Simulation summary

C<sub>18</sub>H<sub>10</sub>Cl<sub>2</sub>N<sub>2</sub>O<sub>4</sub> [P2<sub>1</sub>/c] was studied in r2SCAN+D3(BJ) (remark: doubtful: two programs disagree under rVV10), where its b equals 3.753 Å.
Within r2SCAN+D3(BJ), C<sub>4</sub>H<sub>10</sub>Se [P1] is found to have a b of 5.336 Å, a mass density of 1.626 g cm⁻³, an avg. NN distance r<sub>NN</sub> of 1.142 Å, a smallest first-neighbour distance of carbon of 1.090 Å and a distance from C to its farthest first-shell neighbor of 1.095 Å.
C<sub>8</sub>H<sub>6</sub>N<sub>2</sub>S<sub>6</sub> [P2<sub>1</sub>/c] was studied in r2SCAN+D3(BJ), where its b equals 9.933 Å, its c equals 14.80 Å, its mass density equals 1.817 g cm⁻³, its avg. NN distance r<sub>NN</sub> equals 1.352 Å, its interaxial angle β in the conventional cell equals 95.48 degrees and its smallest first-neighbour distance of carbon equals 1.085 Å. Measurements on C8H6N2S6 (P21/c) find a = 4.046, b = 9.986, c = 14.858 Å (single crystal, 150 K, single-crystal X-ray diffraction, on the paper's own axes).
C<sub>10</sub>H<sub>6</sub>O<sub>6</sub> [C2/c] (pressure: 1.5 GPa) was studied in r2SCAN+D3(BJ) (remark: doubtful: two programs disagree under rVV10), where its b equals 6.482 Å, its c equals 9.894 Å, its smallest first-neighbour distance of hydrogen equals 1.013 Å and its ΔV/V<sub>0</sub> equals -7.844 %. In the lab, C10H6O6 (C2/c) shows a = 13.226, b = 6.747, c = 10.358 Å (296 K, X-ray diffraction, on the paper's own axes).
Ba5 Bi1 O2 P1 [Cm] was studied in DFT (r2SCAN), where its b equals 5.506 Å, its c equals 7.851 Å, its mass density equals 5.432 g cm⁻³ and its interaxial angle β in the conventional cell equals 108.4 degrees.
BiSeI [P21/m] was studied in HSE06+D3, where its b equals 4.231 Å, its c equals 7.535 Å, its mass density equals 6.260 g cm⁻³, its avg. NN distance r<sub>NN</sub> equals 2.931 Å and its interaxial angle β in the conventional cell equals 92.70 degrees. Experimentally, BiSeI (Pnma) has a density of 7.16 g/cm³ (298 K, X-ray).
Within DFT (r2SCAN), Co2 Ta1 Y2 [Immm] is found to have a b of 5.486 Å, a c of 9.183 Å, a mass density of 8.245 g cm⁻³ and an avg. NN distance r<sub>NN</sub> of 2.605 Å.
Within HSE06+D3, CHN<sub>5</sub>O<sub>3</sub> [Cc] (remark: doubtful: two programs disagree under rVV10) is found to have a b of 9.108 Å. As measured, it has a = 7.995, b = 9.14, c = 6.227 Å (single crystal, 173 K, single-crystal X-ray diffraction, on the paper's own axes).
Mo1 O4 Zn2 [C2/c] was studied in DFT (r2SCAN), where its b equals 10.92 Å, its c equals 4.791 Å, its mass density equals 5.195 g cm⁻³, its avg. NN distance r<sub>NN</sub> equals 1.863 Å, its interaxial angle β in the conventional cell equals 115.2 degrees and its smallest first-neighbour distance of molybdenum equals 1.772 Å.
C<sub>10</sub>H<sub>34</sub>N<sub>4</sub>Rb<sub>2</sub>O<sub>22</sub>P<sub>4</sub> [P-1] was studied in r2SCAN+D3(BJ) (remark: doubtful), where its b equals 6.944 Å.
Within r2SCAN+rVV10, Ga2 N1 P1 [Amm2] (remark: doubtful: two programs disagree under rev-vdW-DF2) is found to have a b of 6.106 Å.
N [C2/m] was studied in HSE06+D3, where its b equals 4.997 Å, its c equals 3.657 Å, its mass density equals 1.091 g cm⁻³, its avg. NN distance r<sub>NN</sub> equals 1.102 Å, its interaxial angle β in the conventional cell equals 127.9 degrees and its smallest first-neighbour distance of nitrogen equals 1.102 Å. When N2 (solid) is measured, the density is 1 g/cm³ (25 K, solid nitrogen, rounded value).